DFT results

## Rb$_2$GeS$_3$ (space group C2/m), Br-for-S substitution (site 1 of 3), 16.7% Br
LDA results
calculated widest gap near the Fermi level: 1.097 eV
calculated gap between filled and empty levels: 0.000 eV

## B3 AlP, Ga-for-Al substitution, 1 in 16
HSE06@PBE results
calculated widest gap near the Fermi level: 2.301 eV
calculated gap between filled and empty levels: 2.301 eV
measured: undoped AlP (F-43m): band gap 2.45 eV (300 K, indirect absorption edge)

## SiGe (space group P3m1), Sb substituting for Ge (site 1 of 3), 1 in 12
PBE results
calculated widest gap near the Fermi level: 0.328 eV
calculated gap between filled and empty levels: 0.000 eV
measured: Si0.5Ge0.5 (alloy, amorphous): optical gap 1.45 eV (film, hydrogenated a-Si,Ge:H, about 50 at.% Ge, glow discharge, Tauc plot)

## MgZn3O4 (space group Cm), Al substituting for Zn (site 2 of 3), 1 in 12
revPBE results
calculated widest gap near the Fermi level: 1.334 eV
calculated gap between filled and empty levels: 0.000 eV
measured: Mg0.25Zn0.75O (alloy, wurtzite, P63mc): band gap 3.8 eV (film, 300 K, optical absorption)